Computed values

r²SCAN run on FePt4 (space group #12) finished: density of states within about 0.4 eV of the Fermi level = 0.964 states/eV per atom, spin polarisation near the Fermi level = -12.50 %, largest spin moment on one atom = 3.292 μB
revM11 run on SnCl3Br (space group #31), at 1.5 GPa finished: theoretical smallest direct gap = 9.437 eV
HSE run on MgZr4Zn (space group #123) finished: density of states within about 0.2 eV of the Fermi level = 0.679 states/eV per atom
GGA-PBEsol run on Au2NiSn (space group #123) finished: elastic constant C13 = 133.6 GPa, elastic constant C33 = 179.3 GPa, elastic constant C44 = 24.57 GPa, Drude plasma energy (mean over directions) = 5.752 eV, Drude plasma energy (in the basal plane) = 5.876 eV, Drude plasma energy (along c) = 5.496 eV
MACE-MPA-0 (machine-learned potential) run on ZrGa2 (space group P6/mmm), +3% shear strain between [0001] and [11-20] finished: lowest optical phonon at the zone centre (negative if imaginary) = -25.29 cm⁻¹
GGA-PBEsol run on Ru2Co2Ni (space group P2/m), -3% biaxial strain in the (001) plane (remark: without LO-TO splitting) finished: top optical phonon = 287 cm-1
EAM (force field) run on TaW2Mo (space group #12) finished: volume = 16.3 Å³/atom
r2SCAN+D3(BJ) run on Hf3S5Se (space group Cm) finished: theoretical smallest direct gap = 1.353 eV; vs lab value: Hf3S5Se (alloy, P-3m1): band gap 1.73 eV (300 K, optical absorption edge)
r²SCAN run on YScPdCu (space group #216) finished: density of states within about 0.2 eV of the Fermi level = 0.677 states/eV per atom, mean Fermi velocity = 5.403 10⁵ m/s, Drude plasma energy (mean over directions) = 5.577 eV, resistivity times mean free path, ρλ (mean over directions) = 9.321 10⁻¹⁶ Ω m²
HSE run on TiO2 (space group I4/mmm) (remark: without LO-TO splitting) finished: top optical phonon = 1028 cm-1; vs lab value: TiO2 (rutile, P42/mnm): highest zone-centre phonon 826 cm⁻¹ (Raman)
r2SCAN0 run on Li3N (space group Pm-3m), -1.5% uniaxial strain along [001] finished: theoretical band gap = 2.60 eV; vs lab value: unstrained Li3N (P6/mmm): band gap 2.2 eV (300 K)
rev-vdW-DF2 run on KGaSnS4 (space group I-4), +1.5% biaxial strain in the (001) plane, other dimensions held finished: energy relative to the unstrained cell = 2.055 meV/atom, mean in-plane stress, positive in tension = 0.760 GPa
rVV10 run on HfZrS3Se (space group Pm), -1% uniaxial strain along [001] finished: theoretical smallest direct gap = 0.866 eV
HSE run on InAl3PAs3 (space group #25), -1% uniaxial strain along [010] finished: theoretical band gap = 1.88 eV
r²SCAN run on Ni2B (dinickel boride) (space group #140), at 6 GPa finished: change in volume = -2.053 %
HSE run on Y2Ir2In (space group Immm), -1.5% biaxial strain in the (100) plane finished: theoretical band gap = 0.00 eV
r²SCAN run on RbK3Br4F4 (space group Amm2) finished: mean distance from Rb to its 5 nearest neighbours = 2.775 Å
GGA-PBEsol run on Zn6S3Se2Te (space group P31m) (remark: doubtful) finished: static permittivity = 9.9
TASK run on YInAl2N4 (space group #82) finished: mean electron mass = 0.29 m_e
r²SCAN run on LaHfIr2 (space group #123) finished: volume = 19.9 Å³/atom
GGA-PBEsol run on YInGe2O7 (space group #5) finished: bulk modulus = 127 GPa
DFT-LDA run on PdMgF6 (space group #148), on the lattice of PdZnF6 finished: theoretical band gap = 1.99 eV
MACE-MPA-0 (machine-learned potential) run on LiHg2BSe4 (space group #82) finished: volume = 23.9 Å³/atom
DFT-LDA run on RuRh2In2Ga (space group #139) finished: theoretical band gap = 0.00 eV
DFT-LDA run on Te (tellurium) (space group #76) finished: volume = 30.9 Å³/atom; vs lab value: Te (P3121): volume 34.00 Å³/atom (diffraction)
HSE run on SrO (strontium monoxide) (space group #136), on the lattice of BaO finished: theoretical band gap = 3.27 eV; vs lab value: unstrained SrO (Fm-3m): band gap 5.8 eV
HSE run on Mg2Al3InO8 (space group #8) finished: theoretical band gap = 5.20 eV
r²SCAN run on B31 nickel monosilicide, +1.5% uniaxial strain along [010] finished: lattice constant a = 5.062 Å, lattice constant b = 3.416 Å, lattice constant c = 5.519 Å, density = 6.039 g/cm³, mean distance to the nearest neighbour = 2.264 Å, shortest distance from Ni to its first shell of neighbours = 2.264 Å; vs lab value: NiSi (Pnma): a = 5.182, b = 3.334, c = 5.619 Å (powder X-ray diffraction, on the paper's own axes); unstrained NiSi (B31 (MnP type), Pnma): density 5.86 g/cm³
r2SCAN+rVV10+SOC run on Hf4NbVC6 (space group #12) finished: volume = 11.6 Å³/atom
r2SCAN+SOC run on BeMgZn2Te4 (space group #111) finished: volume = 28.3 Å³/atom
LC-ωPBE run on Cd3SnS3Te (space group R3m), on the lattice of Cd3ZnS3Te (remark: without LO-TO splitting) finished: top optical phonon = 318 cm-1
AM05 run on CoNi2Ga3 (space group #123) finished: energy of formation = -0.42 eV/atom